Computed values

| compound | space group | system | lab value | theory | result |
|---|---|---|---|---|---|
| MoP | P63/mmc | - | MoP (WC-type hexagonal, P-6m2): bulk modulus = 213 GPa (powder, 300 K, high-pressure synchrotron XRD) | DFT-r2SCAN | B$_{0}$ 226 GPa |
| zinc-blende ZnSe | - | +2.25% strain applied along the [110] axis | - | LDA+U | ΔE vs. the undeformed cell 2.652 meV atom⁻¹; uniaxial stress σ (positive in tension) 1.851 GPa |
| Cu5Sn | C2 | - | - | DFT-r2SCAN | formation energy from the elements 0.05 eV atom⁻¹ |
| cobalt carbodiimide | #194 | -3% isotropic strain within the (0001) plane | - | DFT-r2SCAN | strain perpendicular to the (0001) plane 1.458 % |